At the PET-MAD-S 1.6 (machine-learned potential) level, orthorhombic Au2BrCl (Amm2) shows an average volume per atom of 22.2 A^3/atom.
At the DFT-PBEsol level, orthorhombic BiNbO4 (bismuth niobate) (Cmmm) (at 16 gigapascals) shows an average volume per atom of 12.9 A^3/atom. In the lab, BiNbO4 (P-1) at ambient pressure shows a volume of 13.55 Å³/atom (diffraction).
According to DFT-PBE, cubic GaLi2Pt (F-43m) has a DOS near EF (about ±0.2 eV) of 0.338 states/eV per atom and a ⟨vF⟩ of 8.639 10⁵ m/s.
At the PBE+D3(BJ) level, BiNbSe4 (P-6m2) (-2.4% biaxial strain in the (0001) plane) shows a theoretical band gap of 0.00 eV.